Simulation summary

Measurements on CsICl2 (R-3m) find a formation enthalpy of -511 kJ/mol (powder, reaction calorimetry with aqueous silver nitrate). With PBE, we obtain for CsICl$_2$ (space group No. 166) an enthalpy of formation of -1.16 eV per atom.

With r²SCAN, we obtain for CuMn$_2$O$_4$ (space group No. 74) a maximum local magnetic moment of 3.28 Bohr magnetons, a magnetization of 0.00 T and an energy of the lowest non-ferromagnetic order relative to the ferromagnetic state of -12.2 meV per magnetic atom.

Calculations on SrNi$_2$O$_5$ (space group No. 15) with r2SCAN+rVV10 yield a crystal density of 4.99 g/cm³, an energy relative to the most stable decomposition products of 35 meV/atom and a crystal binding energy relative to isolated atoms of 4.83 eV per atom.

With r2SCAN+rVV10, we obtain for CsPTeO6 (space group P312) a net magnetic moment μ of 0.00 Bohr magnetons per atom.

Experimentally, Na2CuP (Cmcm) has a volume of 20.05 Å³/atom (diffraction). With HSEsol, we obtain for Na$_2$CuP (space group No. 63) an average volume per atom of 19.2 Å3/atom.

With PBE, we obtain for WOsIr3Cu5 (space group P4/mmm) (no spin) an enthalpy of formation of -0.07 eV per atom.

Calculations on HfMnB$_4$ (space group No. 55) with r²SCAN yield a maximum local magnetic moment of 1.67 Bohr magnetons, a magnetization of 0.00 T, an unsigned degree of spin polarisation at E$_F$ of 0.0 % and an energy of the lowest non-ferromagnetic order relative to the ferromagnetic state of -11 meV per magnetic atom.

Calculations on LaTcAsO (space group P4/nmm) with r²SCAN yield an enthalpy of formation of -1.99 eV per atom.

Calculations on MgMn3Sb2 (space group P4/nmm) with r²SCAN yield a net magnetic moment μ of 0.48 Bohr magnetons per atom.

With evGW0, we obtain for Na$_7$NbSiSe$_8$ (space group No. 1) a calculated energy band gap of 3.60 eV.

Calculations on TaI$_3$Br (space group No. 12) with r2SCAN+rVV10 yield an average volume per atom of 34.7 Å3/atom.

Calculations on K$_3$FeO$_2$ (space group No. 92) with r²SCAN yield a crystal density of 2.56 g/cm³, an energy relative to the most stable decomposition products of 36 meV/atom and a crystal binding energy relative to isolated atoms of 3.39 eV per atom.

With r²SCAN, we obtain for ScNbH4 (space group P4/mmm) an enthalpy of formation of -0.51 eV per atom.

With r²SCAN, we obtain for ZnB₂O₄ (space group I4̄) a net magnetic moment μ of 0.00 Bohr magnetons per atom.

With PBE, we obtain for Lu$_3$ZrRh$_4$ (space group No. 229) a bulk elastic modulus of 133 GPa.

Calculations on FeIr (space group No. 221) (double counting: fixed, kelvin: 600) with PBEsol+DMFT at 600 K with a fixed double counting yield a magnetic-ion contribution to the states at the poorer edge of the DMFT gap (0 if there is no gap or a wide band sets it) of 0.0 %.

With G₀W₀@r2SCAN, before the exciton, we obtain for cristobalite-like BPO$_4$ a calculated QP gap E$_g$ (G₀W₀, no e–h interaction) of 11.27 eV.

With r²SCAN, we obtain for MgNi2Si2 (space group I4/mmm) a modulus of rigidity of 30.5 GPa and a Young's modulus E of 85 GPa.

With r²SCAN, we obtain for Sr$_3$Co$_2$O$_8$ (space group No. 166) a calculated E$_g$ (direct) of 0.93 eV.

Calculations on U$_2$ZrB$_4$H$_2$ (space group No. 166) with PBE yield a net magnetic moment μ of 0.00 Bohr magnetons per atom.

With r²SCAN, we obtain for CaPt$_3$S$_4$ (space group No. 223) a bulk elastic modulus of 130 GPa.

With r2SCAN+rVV10, we obtain for Hf2TeBr6 (space group C2/m) (no spin) an average volume per atom of 31.9 Å3/atom.

When MoSi2 (I4/mmm) is measured, the work function is 4.5 eV (approximate mid-value of reported values). With r²SCAN, we obtain for the (001) face of α-MoSi$_2$ a WF of 4.58 eV.

Calculations on KBaCd$_2$Tl$_2$ (space group No. 194) with r²SCAN yield a bulk elastic modulus of 15 GPa.

With PBE, we obtain for BaTaNbO6 (space group P-31m) a calculated E$_g$ (direct) of 3.63 eV.

With HSEsol, we obtain for Li$_4$GeSe$_4$ (space group No. 215) an average volume per atom of 20.6 Å3/atom.

With r2SCAN+U, we obtain for Na$_3$NiF$_6$ (space group No. 14) a crystal density of 3.38 g/cm³ and an energy relative to the most stable decomposition products of -5 meV/atom.

With PBE, we obtain for CrTiN2 (space group R-3m) a maximum local magnetic moment of 2.00 Bohr magnetons, a magnetization of 0.65 T, an unsigned degree of spin polarisation at E$_F$ of 72 % and an energy of the lowest non-ferromagnetic order relative to the ferromagnetic state of 63 meV per magnetic atom.

Calculations on Fe3CrO6 (space group R-3) with HSE06 yield a maximum local magnetic moment of 3.96 Bohr magnetons, a magnetization of 0.23 T and an energy of the lowest non-ferromagnetic order relative to the ferromagnetic state of -188 meV per magnetic atom.

Calculations on BaHgO$_2$ (space group No. 166) with HSE06 yield a calculated energy band gap of 3.99 eV.

With PBE, we obtain for Ca$_2$FeTiO$_6$ (space group No. 14) a net magnetic moment μ of 0.20 Bohr magnetons per atom.

With PBE, we obtain for Ti$_2$Ni$_2$InSb (space group No. 115) an enthalpy of formation of -0.47 eV per atom.